DFT results

Q: What does HSE06 give for 1T-SnS2 (-3.6% biaxial strain in the (0001) plane, other dimensions held)?
A: The calculated smallest direct gap is 2.771 eV.
Measurements on unstrained SnS2 (CdI2 type (C6), P-3m1) find a smallest direct gap of 2.88 eV (direct transition, optical absorption).

Task: estimate the PBEsol0 result for 1T-HfS2 (P-3m1).
Answer: calculated smallest direct gap 3.377 eV

Q: What does r2SCANh give for GaS (R-3m, rhombohedral)?
A: The calculated smallest direct gap is 2.430 eV.
Experimentally, GaS (3-layer polytype, R-3m) has a band gap of 2.55 eV (film, room-temperature photoluminescence).

Task: estimate the LDA result for W2Mo2S7Te (P3m1, trigonal) (+1.5% biaxial strain in the (0001) plane) (remark: doubtful: the gap is so narrow that the bands may be crossed or inverted).
Answer: calculated smallest direct gap 0.925 eV

Task: estimate the PBE+D3(BJ) result for Li4BaN2 (I41/amd, tetragonal).
Answer: calculated smallest direct gap 1.086 eV

Task: estimate the r2SCAN result for Mg2SnSiN4 (C2, monoclinic) (+2.4% biaxial strain in the (001) plane).
Answer: calculated smallest direct gap 2.529 eV

Task: estimate the HSE06 result for B1 ScN (+2% uniaxial strain along [001]) (remark: doubtful: the step to a band edge, which was taken from another method's bands, may not hold here).
Answer: calculated smallest direct gap 2.006 eV
Experimentally, unstrained ScN (rock-salt, Fm-3m) has a smallest direct gap of 2.1 eV.

Task: estimate the LDA result for a 2D sheet of HgCl2 (on the lattice of CdCl2).
Answer: calculated smallest direct gap 2.895 eV